ZrTiO4 (space group I41md), neutral O vacancy (next to 2 Ti and 1 Zr), 36-atom cell, from the pure elements by vdW-DF-C09 (remark: doubtful: it includes the strain energy of another functional's geometry) -> formation energy 6.33 eV
Au3Cu13 (space group Amm2) by r2SCAN -> a-axis length 7.285 Å, b lattice parameter 7.427 Å, unit-cell parameter c 7.505 Å
NiRh7Pd2 (space group C2) by r2SCAN -> mass per unit volume 12.00 g cm⁻³, average nearest-neighbour interatomic distance 2.633 Å, a-axis length 4.650 Å, b lattice parameter 13.47 Å, unit-cell parameter c 4.649 Å, lattice angle β of the conventional cell 109.4 °
ScIn3Al4N8 (space group C2), O-for-N substitution (site 1 of 4), 1 in 16 by PBEsol -> calculated widest band gap in the vicinity of the Fermi level 1.522 eV, calculated E_LUMO − E_HOMO 0.000 eV
Hf4AuZnC2 (space group P-6m2) by PBEsol -> electronic density of states near the Fermi level (within about 0.4 eV) 0.607 states/eV per atom
Pb2SSe (001) surface (space group I41/amd), 9.0 Å film by HSE06 -> calculated smallest direct gap 1.192 eV; vs measured: bulk PbS0.5Se0.5 (alloy, Fm-3m): band gap 0.33 eV (300 K)
V2SiO5 (space group I41/amd) by LDA+U -> largest local spin magnetic moment μ_spin 1.895 μ_B
Cu2HfP2 (0001) surface (space group P-3m1), 12.1 Å film by vdW-DF2 (remark: doubtful: it includes the strain energy of another functional's geometry) -> surface formation energy 0.67 J m⁻²
Ti2IrO5 (space group C2/m), (100) surface, 9.6 Å film by r2SCAN -> average nearest-neighbour interatomic distance 1.882 Å, z_max − z_min of the slab's atomic positions 8.334 Å, shortest interatomic distance d_min 1.721 Å
CoNiCu4 (010) surface (space group Cm), 7.4 Å film by r2SCAN -> electronic density of states near the Fermi level (within about 0.2 eV) 0.521 states/eV per atom, electron spin polarization in an energy window around EF -25.20 %, largest local spin magnetic moment μ_spin 2.069 μ_B
La3Rh2In3 (space group P-62m) by HSE06 -> volume per atom 25.6 Å3/atom
Sc4PdAg3 (space group P4/mmm), neutral Ag on the Sc site (8-fold site), 32-atom cell by HSE12s -> electronic density of states near the Fermi level (within about 0.4 eV) 0.611 states/eV per atom
orthorhombic MgGeN2, As-for-Mg substitution, 12.5% As by PBEsol -> cell spin magnetic moment 1 μ_B, largest local spin magnetic moment μ_spin 0.232 μ_B
CdSnP2 (space group P-4m2) by HSE06 -> calculated electronic band gap 0.74 eV; vs measured: CdSnP2 (chalcopyrite, I-42d): band gap 1.17 eV (direct, lowest interband transition A)
AgF2, (010)-cut slab, about 11 Å thick by r2SCAN -> WF 7.44 eV
IrAsTe (001) surface (space group P21/c), 6.2 Å film by HSE06 -> calculated electronic band gap 0.00 eV